Computed values

vdW-DF gives rock-salt SrTe a calculated smallest valence-to-conduction band gap at the same k-point of 2.824 eV. In the lab, it shows a smallest direct gap of 3.6 eV (optical spectroscopy).